HSE06 run on La3 S7 Ta1 (space group #63), (001) biaxial strain, ε = +3% finished: lattice parameter a = 13.84 Å, lattice parameter b = 8.889 Å, unit-cell parameter c = 9.019 Å, density ρ = 4.923 g/cm³, avg. NN distance rNN = 2.619 Å, distance from sulfur to the closest atom in its first coordination shell = 2.410 Å
HSE06 run on Cd1 Cs4 H2 Sb2 Zn1 (space group #6), -0.5% [001] uniaxial strain finished: lattice parameter a = 7.908 Å, lattice parameter b = 4.684 Å, unit-cell parameter c = 10.89 Å, density ρ = 4.173 g/cm³, avg. NN distance rNN = 2.597 Å, distance from cadmium to the closest atom in its first coordination shell = 1.871 Å
PBEsol run on MnTiVO4 (space group Cm), -0.8% biaxial strain in the (010) plane finished: lattice parameter a = 10.28 Å, lattice parameter b = 2.945 Å, unit-cell parameter c = 5.273 Å, density ρ = 5.114 g/cm³, avg. NN distance rNN = 1.976 Å, distance from oxygen to the closest atom in its first coordination shell = 1.966 Å
r2SCAN run on Ru4 Sc3 V1 (space group #166), (0001) biaxial strain, ε = -0.75% finished: lattice parameter a = 4.411 Å, unit-cell parameter c = 21.95 Å, density ρ = 7.947 g/cm³, avg. NN distance rNN = 2.640 Å, distance from ruthenium to the closest atom in its first coordination shell = 2.623 Å, longest center-to-vertex distance in the Ru coordination polyhedron = 3.283 Å
r2SCAN+rVV10 run on tin(II) oxalate (SnC2O4) (space group #15), (001) biaxial strain, ε = -1% finished: lattice parameter a = 10.15 Å, lattice parameter b = 5.338 Å, unit-cell parameter c = 8.085 Å, density ρ = 3.773 g/cm³, avg. NN distance rNN = 1.398 Å, distance from tin to the closest atom in its first coordination shell = 2.247 Å; vs expt.: SnC2O4 (C2/c): a = 10.33, b = 5.48, c = 8.2 Å (powder X-ray diffraction, on the paper's own axes)
r2SCAN run on Ca1 Cd1 Cu4 O6 (space group #25) finished: lattice parameter a = 4.032 Å, lattice parameter b = 10.11 Å, unit-cell parameter c = 3.539 Å, density ρ = 5.786 g/cm³, avg. NN distance rNN = 1.940 Å, distance from oxygen to the closest atom in its first coordination shell = 1.867 Å
r2SCAN run on β′-molybdenum trioxide, pressure: 1.5 GPa finished: lattice parameter a = 7.350 Å, lattice parameter b = 7.356 Å, unit-cell parameter c = 10.39 Å, density ρ = 4.666 g/cm³, avg. NN distance rNN = 1.755 Å, distance from molybdenum to the closest atom in its first coordination shell = 1.737 Å; vs expt.: MoO3 (P21/c): a = 7.425 Å (neutron powder diffraction, on the paper's own axes); MoO3 (Pnma) at ambient pressure: density 4.69 g/cm³ (298 K)
PBEsol run on YMnFeGe2 (space group I-4m2), -0.75% biaxial strain in the (001) plane finished: lattice parameter a = 3.859 Å, unit-cell parameter c = 10.56 Å, density ρ = 7.286 g/cm³, avg. NN distance rNN = 2.492 Å, distance from iron to the closest atom in its first coordination shell = 2.362 Å, longest center-to-vertex distance in the Fe coordination polyhedron = 2.362 Å